{"compound": "NaCuMgTe₂", "space_group": "P3m1", "system": "hydrogen interstitial", "method": "the study of a defect in HSE06 (with r2SCAN's lattice and size correction)", "donor level below the CBM (HSE06) [eV]": 1.61, "defect acceptor charge transition level (CTL) relative to E_V from the HSE06 hybrid functional [eV]": 0.30, "min(E_T − E_V, E_C − E_T) for the deepest defect level in HSE06 [eV]": 0.30, "HSE06 defect formation energy of interstitial hydrogen in the +1 charge state (Fermi level at the VBM, H₂ gas reservoir) [eV]": 1.52}
{"compound": "FER-type zeolite SiO₂", "space_group": "Immm", "method": "DFT-HSE06", "computed min. direct gap [eV]": 7.48, "experiment": "SiO2 (P42/mnm): optical gap 8.75 eV (single crystal, 290 K, optical absorption threshold)"}
{"compound": "Y₃BiO₇", "space_group": "Cmcm", "method": "r2SCAN, harmonic", "min ω_opt(Γ) (r2SCAN, < 0 if imaginary) [1/cm]": 73, "frequency of the top phonon branch at Γ at the r2SCAN level, ignoring LO-TO splitting [1/cm]": 720, "lowest wavenumber of the cell-doubling phonons calculated with r2SCAN (negative if imaginary) [1/cm]": 61, "most negative vibrational frequency with the r2SCAN meta-GGA (0 if all frequencies are real) [1/cm]": 0, "highest phonon frequency calculated with r2SCAN [1/cm]": 720, "average phonon frequency ⟨ω⟩ calculated with r2SCAN [1/cm]": 318}
{"compound": "α-Mg₂P₂O₇(110)", "space_group": "P2₁/c", "method": "DFT-r2SCAN", "γ_surf [J/m²]": 0.70}
{"compound": "Sc₆Hf₂C₇", "space_group": "Fm3̄m", "method": "DFT-r2SCAN", "computed band-gap energy [eV]": 0.00}
{"compound": "RaZn₃Se₄", "space_group": "P3₁21", "method": "r2SCAN+rVV10", "cell volume per atom [Å³ per atom]": 26.1}
{"compound": "LiAlNb2Se4Cl3", "space_group": "R3", "system": "anion: Cl", "method": "optB86b-vdW", "reaction energy for hydrolysis to HCl [eV per H₂O]": -1.59}
{"compound": "CrC₁₆S₇F₄₈", "space_group": "P1", "method": "r2SCAN+rVV10", "cell volume per atom [Å³ per atom]": 13.0}
{"compound": "ThTeS", "space_group": "P4/nmm", "method": "DFT-r2SCAN", "shear modulus [GPa]": 36, "elastic modulus (E) [GPa]": 94}
{"compound": "Ba₂Mg₂As₂S", "space_group": "R3̄m", "method": "r2SCAN+rVV10", "ρ_calc [g/cc]": 4.22, "decomposition energy ΔE_d (compound minus competing phases) [meV/atom]": 1, "cohesive energy [eV per atom]": 3.99}
{"compound": "AcAl₂", "space_group": "Imma", "method": "DFT-r2SCAN", "cell volume per atom [Å³ per atom]": 26.2}
{"compound": "VS", "space_group": "P1", "method": "DFT-r2SCAN", "E_form [eV per atom]": -1.06, "experiment": "VS (phase not stated): formation enthalpy -0.974 eV/atom (298 K)"}
{"compound": "Ca₄LaAsTe₄", "space_group": "I4/m", "system": "neutral vacancy on the tellurium sublattice, in the tellurium-rich limit", "method": "r2SCAN+rVV10", "formation energy [eV]": 4.37}
{"compound": "B2 YPd", "system": "neutral vacancy on the palladium sublattice", "method": "r2SCAN with the RPA's correction", "formation energy of a neutral Pd vacancy including the random phase approximation correction [eV]": 2.03}
{"compound": "Na4B2O5", "space_group": "C2/c", "system": "(111) surface", "method": "DFT-r2SCAN", "γ_surf [J/m²]": 0.21}
{"compound": "Zn₄Ta₂O₉", "space_group": "P3̄c1", "method": "DFT-HSE06", "cell volume per atom [Å³ per atom]": 11.0}
{"compound": "Ir₄GeSb₃", "space_group": "P2₁/m", "method": "DFT-r2SCAN", "cell volume per atom [Å³ per atom]": 18.5}
{"compound": "Cd₃BeS₈", "space_group": "R3", "method": "DFT-r2SCAN", "bulk modulus K [GPa]": 39}
{"compound": "Sb₇Te(0001)", "space_group": "P3m1", "method": "r2SCAN+rVV10", "γ_surf [J/m²]": 0.27}
{"compound": "ZnSc5Nb6O24", "space_group": "P-1", "method": "DFT-r2SCAN", "cell volume per atom [Å³ per atom]": 11.7}
{"compound": "AsS₃", "space_group": "P1", "method": "r2SCAN+rVV10", "bulk modulus K [GPa]": 12}
{"compound": "Nb4CoGa", "space_group": "P4/mcc", "system": "(101) surface, no spin", "method": "DFT-r2SCAN", "work function Φ [eV]": 4.17}
{"compound": "cubic MoC", "space_group": "Fm3̄m", "method": "DFT-r2SCAN", "shear modulus [GPa]": 162, "elastic modulus (E) [GPa]": 422}
{"compound": "Mg₁₀(CN₂)₉Cl₂", "space_group": "P3̄m1", "method": "r2SCAN+rVV10", "interlayer sliding barrier [meV Å⁻²]": 0.84}